| compound | symmetry | system | theory | atomic volume [Å³/atom] | expt. |
|---|---|---|---|---|---|
| MnP-type NiSi | Pnma | -0.8% biaxial strain in the (010) plane | PET-MAD-S 1.6 (machine-learned potential) | 11.9 | unstrained NiSi (Pnma): volume 12.15 Å³/atom (diffraction) |
| In2CH2 | I-4m2 | - | vdW-DF-cx | 18.8 | - |